| Compound | Theory | Result | expt. |
|---|---|---|---|
| cubic strontium difluoride | B3LYP | lattice constant a 5.853 Å | a = 5.8 Å |
| c-trizirconium tetranitride | optB86b-vdW | volume 11.0 Å³/atom | volume = 10.94 Å³/atom (diffraction) |